{"formula": "L10 NiFe", "xc": "PBEsol", "volume [Å³/atom]": 10.8, "experiment": "volume = 11.49 Å³/atom (diffraction)"}
{"formula": "ScAgSn", "sg": "P31m", "case": "neutral Sc-on-Sn antisite (next to 6 Ag and 3 Sc), 27-atom cell", "xc": "r²SCAN", "mean outward shift of the defect site's first shell of neighbours [Å]": -0.012, "largest shift of a host atom [Å]": 0.081}
{"formula": "AlB3N4", "case": "freestanding sheet", "xc": "r2SCAN+D4", "remark": "doubtful: it includes the strain energy of another functional's geometry", "energy of formation [eV/atom]": -1.04}
{"formula": "PdSe2", "sg": "Pa-3", "case": "S substituting for Se, 1 in 16", "xc": "LDA", "remark": "doubtful: it includes the strain energy of another functional's geometry", "substitution energy [eV]": -0.04}
{"formula": "FeB-type TiSi", "case": "(100) face, slab thickness = 9.8 Å", "xc": "r2SCAN+rVV10", "work function [eV]": 2.99}
{"formula": "scandium zinc indium oxide ScZnInO4", "sg": "Imma", "case": "neutral vacant In site, 28-atom host supercell", "xc": "PBE", "mean outward shift of the defect site's first shell of neighbours [Å]": 0.180, "largest shift of a host atom [Å]": 0.197}
{"formula": "intermetallic RuCuAl4", "sg": "I422", "case": "(100) face, slab thickness = 5.9 Å", "xc": "r²SCAN", "mean distance to the nearest neighbour [Å]": 2.456, "distance between the film's outermost nuclei [Å]": 4.433, "shortest distance between two atoms [Å]": 2.439}
{"formula": "BiVP2Br2", "sg": "Pm", "xc": "LDA", "remark": "doubtful: it includes the strain energy of another functional's geometry", "energy of formation [eV/atom]": -0.33}
{"formula": "InAlAsSb", "sg": "P2221", "xc": "LDA", "calculated gap between filled and empty levels [eV]": 0.072}
{"formula": "FeSi-type AuBe", "case": "(001) face, slab thickness = 11.6 Å", "xc": "LDA", "density of states within about 0.2 eV of the Fermi level [states/eV per atom]": 0.222}
{"formula": "intermetallic Ta2WMo2", "sg": "Fmmm", "case": "(010) face, slab thickness = 9.1 Å", "xc": "PBEsol", "work function [eV]": 4.75}
{"formula": "cobalt boride CoB", "sg": "Cmcm", "case": "(010) face, slab thickness = 10.7 Å", "xc": "PBEsol", "work function [eV]": 5.17}
{"formula": "indium gallium telluride InGaTe2", "sg": "P4/mmm", "case": "Pb on the In site, doped with 12.5% lead", "xc": "r²SCAN", "lattice constant a [Å]": 4.316, "lattice constant c [Å]": 6.066, "mean distance from the doped site to its 6 nearest neighbours [Å]": 3.115, "change in volume per atom [%]": 1.001}
{"formula": "zinc-blende GaP", "sg": "F-43m", "case": "(110) surface, 5.8 Å film", "xc": "PBE", "calculated smallest direct gap [eV]": 0.865, "experiment": "bulk GaP (F-43m): smallest direct gap = 2.78 eV (298 K, at zone centre)"}
{"formula": "AuIn2", "sg": "P4/nmm", "case": "(100) surface, 8.9 Å film", "xc": "PBEsol", "remark": "doubtful: it includes the strain energy of another functional's geometry", "surface energy [J/m2]": 0.73}
{"formula": "tiemannite (HgSe)", "case": "(110) face, slab thickness = 13.0 Å", "xc": "LDA", "calculated smallest direct gap [eV]": 0.287, "experiment": "bulk HgSe (F-43m): band gap = 0.0 eV (zero-gap material)"}
{"formula": "aluminum arsenide AlAs", "case": "(110)-oriented film, ~8 Å thick, outermost As replaced by N", "xc": "PBEsol", "remark": "doubtful", "work function [eV]": 4.88}
{"formula": "Ga4AlPAs4", "sg": "I-4m2", "xc": "PBEsol", "lattice constant a [Å]": 3.978, "lattice constant c [Å]": 28.05, "density [g/cm³]": 4.764, "mean distance to the nearest neighbour [Å]": 2.427, "shortest distance between two atoms [Å]": 2.386}
{"formula": "intermetallic Ca2Au2Pb", "sg": "P4/mbm", "case": "(100) face, slab thickness = 11.7 Å", "xc": "LDA", "remark": "doubtful", "density of states within about 0.2 eV of the Fermi level [states/eV per atom]": 0.493}
{"formula": "In2SeS", "sg": "P-3m1", "case": "freestanding sheet, 1-layer", "xc": "PBE+D3(BJ)", "mean distance to the nearest neighbour [Å]": 2.599, "height between the outermost atoms [Å]": 5.289, "lattice constant a [Å]": 3.948}
{"formula": "intermetallic CoFe", "sg": "Pm-3m", "xc": "LDA", "density of states within about 0.2 eV of the Fermi level [states/eV per atom]": 0.816, "spin polarisation near the Fermi level [%]": -66.48, "largest spin moment on one atom [μB]": 2.641, "experiment": "ordered moment = 2.9 μB (for Fe, ordered alloy, neutron diffraction and magnetometer)"}
{"formula": "LiTaO3", "sg": "Cmcm", "case": "(100) surface, 6.6 Å film", "xc": "PBEsol", "ionization energy [eV]": 7.90}
{"formula": "Sr3ZrHf2O9", "sg": "Cmmm", "xc": "LDA", "volume [Å³/atom]": 13.6}
{"formula": "intermetallic TiMoW2Fe8", "sg": "P3m1", "xc": "PBEsol", "remark": "doubtful: it includes the strain energy of another functional's geometry", "energy of mixing from TiMo3Fe8 and TiW3Fe8 in the P3m1 structure [meV/atom]": -0.218}
{"formula": "sodium silver copper oxide Na2AgCuO4", "sg": "P-1", "xc": "PBE", "lattice constant a [Å]": 3.645, "lattice constant b [Å]": 5.478, "lattice constant c [Å]": 5.573}
{"formula": "Zr2Si2SO7", "sg": "Cm", "xc": "r²SCAN", "lattice constant a [Å]": 9.303, "lattice constant b [Å]": 6.608, "lattice constant c [Å]": 6.097, "density [g/cm³]": 4.285, "mean distance to the nearest neighbour [Å]": 1.747, "mean distance from Zr to its 7 nearest neighbours [Å]": 2.238}
{"formula": "yttrium scandium nitride YScN2", "sg": "P4/mmm", "xc": "PBE", "bulk modulus [GPa]": 174}
{"formula": "indium aluminum phosphide InAlP2", "sg": "P-4m2", "case": "neutral vacant P site (next to 4 In), 32-atom supercell at -1% (001) epitaxial strain", "xc": "PBEsol", "mean outward shift of the defect site's first shell of neighbours [Å]": -0.247, "largest shift of a host atom [Å]": 0.247}
{"formula": "tin platinum sulfide SnPtS4", "sg": "P2/m", "xc": "PET-OMAD-S+D3(BJ) (machine-learned potential)", "bulk modulus [GPa]": 60}
{"formula": "TiNiGeSi", "sg": "Pmn2_1", "case": "(100) face, slab thickness = 5.8 Å", "xc": "r²SCAN", "density of states within about 0.2 eV of the Fermi level [states/eV per atom]": 0.726}
{"formula": "PtPdGeSi", "sg": "P2_1/m", "case": "(010) face, slab thickness = 3.6 Å", "xc": "PBE", "work function [eV]": 4.77}
{"formula": "fluorite-type CoSi2", "sg": "Fm-3m", "xc": "MACE-MPA-0 (machine-learned potential)", "energy of formation [eV/atom]": -0.49, "experiment": "formation enthalpy = -24.6 kcal/mol (298 K)"}